compound  space group  case  lab value  theory  remark  result
W$_2$MoGeSi$_5$  I4mm, #107  -  -  rSCAN  -  electronic density of states near the Fermi level (within about 0.2 eV) 0.075 states/eV per atom
MoRe3  I4/mmm  -  -  PBE  -  electronic density of states near the Fermi level (within about 0.2 eV) 0.819 states/eV per atom; average Fermi velocity 6.844 10⁵ m/s; total-energy difference E − E_Pmm2 -5.01 meV per atom
CaIn  Pm-3m  -  -  PBE  -  electronic density of states near the Fermi level (within about 0.2 eV) 0.499 states/eV per atom; average Fermi velocity 8.758 10⁵ m/s
AgAl  P-6m2  -  -  PBE  -  electronic density of states near the Fermi level (within about 0.2 eV) 0.256 states/eV per atom; average Fermi velocity 10.02 10⁵ m/s
SiSn  R-3m  -  -  r2SCAN  -  electronic density of states near the Fermi level (within about 0.2 eV) 0.181 states/eV per atom; average Fermi velocity 4.494 10⁵ m/s; Hill shear modulus 28.15 GPa; VRH Young's modulus 72.35 GPa; single-crystal elastic constant C11 83.97 GPa; single-crystal elastic constant C12 36.84 GPa
L12 Ni3Pt  Pm-3m  -  -  r2SCAN  -  electronic density of states near the Fermi level (within about 0.2 eV) 1.248 states/eV per atom; spin polarisation near the Fermi level -76.81 %; Hill shear modulus 90.52 GPa; VRH Young's modulus 239.7 GPa; single-crystal elastic constant C11 324.6 GPa; single-crystal elastic constant C12 177.8 GPa
HfTiSi$_4$  Amm2, #38  +1.5% biaxial strain in the (001) plane  -  PBE  -  electronic density of states near the Fermi level (within about 0.2 eV) 0.261 states/eV per atom; strain energy per atom 6.128 meV per atom; avg. in-plane stress (+ = tension) 4.288 GPa
LaMnZn$_2$  P4/mmm, #123  -2.25% biaxial strain in the (001) plane, other dimensions held  -  PBE  -  electronic density of states near the Fermi level (within about 0.2 eV) 0.725 states/eV per atom; average Fermi velocity 3.932 10⁵ m/s; spin polarisation near the Fermi level -6.78 %; maximum local spin moment 3.229 μ_B
face-centered cubic gold  -  -  shear modulus 27 GPa, Young's modulus 82.7 GPa (wrought), C11 186 GPa (fcc), C12 157 GPa (single crystal, 298 K, adiabatic)  PBE  -  electronic density of states near the Fermi level (within about 0.2 eV) 0.293 states/eV per atom; average Fermi velocity 13.28 10⁵ m/s; Hill shear modulus 19.41 GPa; VRH Young's modulus 55.63 GPa; single-crystal elastic constant C11 153.5 GPa; single-crystal elastic constant C12 130.9 GPa
Ni$_2$GaSb  Pmn2$_1$, #31  -  -  vdW-DF-cx  -  electronic density of states near the Fermi level (within about 0.2 eV) 0.320 states/eV per atom
PtAu  P4/mmm, #123  -0.5% biaxial strain in the (110) plane  -  r²SCAN+rVV10  -  electronic density of states near the Fermi level (within about 0.2 eV) 0.740 states/eV per atom; average Fermi velocity 5.292 10⁵ m/s; strain energy per atom 0.309 meV per atom; avg. in-plane stress (+ = tension) -0.671 GPa
rock-salt lanthanum monoarsenide  -  +1% uniaxial strain along [110]  -  PBEsol  doubtful  electronic density of states near the Fermi level (within about 0.2 eV) 0.115 states/eV per atom
RuIrGeSi  P4mm  +1% biaxial strain in the (001) plane, other dimensions held  -  LDA  -  electronic density of states near the Fermi level (within about 0.2 eV) 0.528 states/eV per atom; average Fermi velocity 4.514 10⁵ m/s
TiNbCN  R3m  +1.12% shear strain between [1-100] and [0001]  -  LDA  -  electronic density of states near the Fermi level (within about 0.2 eV) 0.333 states/eV per atom; strain energy per atom 0.890 meV per atom; τ 2.532 GPa
ZrSiO  P4/nmm, #129  -  -  PBE  -  electronic density of states near the Fermi level (within about 0.2 eV) 0.183 states/eV per atom; Hill shear modulus 111.5 GPa; VRH Young's modulus 275.3 GPa; single-crystal elastic constant C11 315.1 GPa; single-crystal elastic constant C12 97.36 GPa; single-crystal elastic constant C13 83.27 GPa
FeCo$_2$Ni  P4/mmm, #123  +2% uniaxial strain along [100]  -  RPBE  -  electronic density of states near the Fermi level (within about 0.2 eV) 0.864 states/eV per atom; spin polarisation near the Fermi level -58.09 %; maximum local spin moment 2.541 μ_B
A15 elemental tantalum  -  -  -  r2SCAN  -  electronic density of states near the Fermi level (within about 0.2 eV) 0.761 states/eV per atom; energy relative to bcc 12.76 meV per atom
V$_3$Si (trivanadium silicide)  Fm$\bar{3}$m, #225  -  -  vdW-DF2  -  electronic density of states near the Fermi level (within about 0.2 eV) 1.197 states/eV per atom; average Fermi velocity 2.182 10⁵ m/s
SnGe2Si2  R3m  -  -  PBE  -  electronic density of states near the Fermi level (within about 0.2 eV) 0.161 states/eV per atom
Li$_2$Mg$_4$CoAu  R$\bar{3}$m, #166  -  -  PBE  -  electronic density of states near the Fermi level (within about 0.2 eV) 0.529 states/eV per atom
CoZnOS  P3m1, #156  +1.2% biaxial strain in the (0001) plane  -  PBEsol  -  electronic density of states near the Fermi level (within about 0.2 eV) 0.677 states/eV per atom; average Fermi velocity 1.296 10⁵ m/s; spin polarisation near the Fermi level -89.58 %; maximum local spin moment 2.434 μ_B; strain energy per atom 1.918 meV per atom; avg. in-plane stress (+ = tension) 1.768 GPa
W$_2$MoGe$_2$Si$_4$  C2/m, #12  -  -  MS2  -  electronic density of states near the Fermi level (within about 0.2 eV) 0.102 states/eV per atom
Pt (platinum)  Fm$\bar{3}$m, #225  -  -  revPBE  -  electronic density of states near the Fermi level (within about 0.2 eV) 1.817 states/eV per atom; average Fermi velocity 4.239 10⁵ m/s
Ti (titanium)  P6/mmm, #191  -  -  PBEsol  -  electronic density of states near the Fermi level (within about 0.2 eV) 0.945 states/eV per atom; average Fermi velocity 2.320 10⁵ m/s
CaCu5-type LaCo$_5$  -  -  ordered moment 1.6 μB (for Co, 293 K, time-of-flight neutron powder diffraction)  vdW-DF2  -  electronic density of states near the Fermi level (within about 0.2 eV) 1.781 states/eV per atom; spin polarisation near the Fermi level -81.87 %; maximum local spin moment 1.524 μ_B
rock-salt gallium monotelluride  Fm$\bar{3}$m, #225  at 4 GPa  -  PBE  -  electronic density of states near the Fermi level (within about 0.2 eV) 0.355 states/eV per atom
IrPt2NiSi4  Pm  +1% biaxial strain in the (010) plane  -  PBE  -  electronic density of states near the Fermi level (within about 0.2 eV) 0.245 states/eV per atom
Ta2Nb2SSe7  -  sheet  -  PBEsol  -  electronic density of states near the Fermi level (within about 0.2 eV) 0.582 states/eV per atom
simple cubic elemental bismuth  -  -  -  PBEsol  -  electronic density of states near the Fermi level (within about 0.2 eV) 0.561 states/eV per atom; average Fermi velocity 16.51 10⁵ m/s
Zr2As3Se  P4mm  -  -  PBE  -  electronic density of states near the Fermi level (within about 0.2 eV) 0.214 states/eV per atom
In$_2$GaSbN$_4$  Cm, #8  -  -  PBE  -  electronic density of states near the Fermi level (within about 0.2 eV) 0.104 states/eV per atom
B2 AlRu  Pm-3m  -  -  LAK  -  electronic density of states near the Fermi level (within about 0.2 eV) 0.776 states/eV per atom; average Fermi velocity 5.671 10⁵ m/s